Calculated properties

Sc7Si2Te2 (space group Imm2, orthorhombic) was studied in r2SCAN+rVV10 (remark: the magnetic order is undecided), where its largest atomic moment equals 0.38 μB, its magnetisation equals 0.00 T, its size of the spin polarisation at Fermi level equals 0.00 % and its lead of parallel spins over the best other order equals -1 meV per magnetic atom.
Within DFT-r2SCAN, GaY2As (space group Cmcm, orthorhombic) is found to have a density of 5.46 g/cm³, an energy above competing phases of 15 meV/atom, a cohesive energy of 4.76 eV/atom and a states at Fermi level of 0.38 per eV per atom.
CdGeAsP (space group I212121, orthorhombic) was studied in DFT-r2SCAN, where its energy of formation equals -0.2 eV/atom.
Au2HgGeSeS3 (space group Cm, monoclinic) was studied in DFT-r2SCAN, where its computed band gap equals 0.6 eV.
In the lab, SrAl2O4 (P21) shows a volume of 13.71 Å³/atom (diffraction). strontium monoaluminate (space group P21, monoclinic) was studied in DFT-r2SCAN, where its volume equals 14 Å³/atom.
ordered AgInTe1.5Se0.5 (space group C2, monoclinic) was studied in r2SCANh, where its net moment equals 0.0 μB/atom.
Within DFT-r2SCAN, a neutral In vacancy in In2Ti5N3 (space group R-3m) is found to have a change of the net moment by a vacancy of 0.00 μB.
Within DFT-HSE06, Y15Ag16ScSe32 (space group P1) is found to have an energy of formation of -1.4 eV/atom.